DFT results

Ba4Pd4Li3AgZn4 (R3m) by HSE06 → density of states N(E) averaged over approximately E_F ± 0.4 eV 0.440 states/eV per atom
lithium rubidium molybdate (P6_3, #173) by AM05 → volume per atom 18.7 Å^3/atom
Zn2Ge2PAs3 (P1), P1 order by PBEsol → total-energy difference E − E(ordered C2) 36.38 meV per atom
InAlO3 (Pm-3m) by SevenNet-0 (machine-learned potential) (remark: without LO-TO splitting) → highest Γ-point phonon frequency 732 cm^-1
BeFe2Si (P4/mmm, #123) by vdW-DF2 → total magnetic moment per atom 0.28 μ_B/atom
Ta3W2CN4 (P3m1, #156) by HSE06 → formation energy per atom -0.77 eV/atom
SrBiO3 (C2/m, #12) by TASK → median photon energy of the optical transitions 4.243 eV
orthorhombic Bi2Se3 (Pnma) by PBEsol → volume per atom 27.4 Å^3/atom [observed: volume 28.11 Å³/atom (diffraction)]
SrMg2V2O8 (R3m, #160) by PBE0 → calculated minimum direct energy gap 5.484 eV
Ti4TaCu5 (P4/mmm, #123) by r2SCAN → volume per atom 14.2 Å^3/atom
Sc3InAlN5 (R3m), -1.5% biaxial strain in the (10-10) plane by r2SCAN → m_h* (harmonic average over directions) 0.664 m0, elastic strain energy 7.680 meV per atom, ⟨σ_∥⟩ (tension positive) -7.281 GPa
Ta2Pt2S6TeSe (Cm, #8) by rev-vdW-DF2 → density of states N(E) averaged over approximately E_F ± 0.4 eV 0.409 states/eV per atom